First-principles data

crystal; space group; case; method; result; measured
Ni3TeO6; R3, No. 146; -; hybrid DFT (HSE06); calculated band gap 3.20 eV; optical gap 2.6 eV (roughly, the onset of strong interband transitions, at 4.2 and 300 K, from optical transmittance, on a single crystal)
TaC; P63/mmc, No. 194; -; DFT (r2SCAN); "density 14.45 g/cm³; cohesive energy 8.36 eV/atom; states at Fermi level 0.298 per eV per atom"; "TaC (Fm-3m): cohesive energy 391 kcal/mol; TaC (NaCl type, Fm-3m): density 14.53 g/cm³ (theoretical (from lattice))"
BaLaScHfO6; R3; -; hybrid DFT (HSE06); "calculated least direct gap 5.82 eV; density 7.06 g/cm³"; -
Cr6CSb2N; Fm-3m, No. 225; -; DFT (PBE); net moment 0.00 μB/atom; -
M'-LuTaO4; P2/c; -; r2SCAN+rVV10; volume 11.7 Å³/atom; volume 11.92 Å³/atom (diffraction)
PdCuPb; Cmcm, No. 63; -; DFT (r2SCAN); volume 17.9 Å³/atom; -
Li2BeO2; Iba2, No. 45; compare: structure; DFT-LDA; calculated band gap in LDA 6.46 eV; -
Li2ScInBr6; C2/m, No. 12; -; hybrid DFT (HSE06); calculated least direct gap 2.24 eV; -
Ba2SnTcO6; P4/mmm, No. 123; -; DFT (r2SCAN); volume 13.6 Å³/atom; -
KGdPd6; P4/mmm, No. 123; -; DFT (r2SCAN); volume 17.8 Å³/atom; -
InHf2SbO8; P2, No. 3; -; r2SCANh; volume 12.1 Å³/atom; -
ScHfIr8; Amm2, No. 38; -; PBEsol, quasi-harmonic to first order; "mean linear thermal expansion at 300 K by PBEsol 6.8 10⁻⁶/K; mean linear thermal expansion from 300 to 1000 K by PBEsol 7.2 10⁻⁶/K; mean Grüneisen parameter at 300 K by PBEsol 2.24"; -
Lu2ZnZrO6; Cmc21; -; hybrid DFT (HSE06); calculated band gap 5.28 eV; -
Mg2CrNbO6; R3, No. 146; -; r2SCAN+rVV10; "largest atomic moment 2.37 μB; magnetisation 0.00 T; lead of parallel spins over the best other order -4 meV per magnetic atom"; -
TcCl4; P2/c, No. 13; -; r2SCAN+rVV10; "density 3.27 g/cm³; energy above competing phases -169 meV/atom; cohesive energy 3.42 eV/atom"; TcCl4 (Pbca): density 3.3 g/cm³
BaBC3N3; R-3c, No. 167; -; DFT (r2SCAN); "density 3.01 g/cm³; cohesive energy 6.01 eV/atom"; -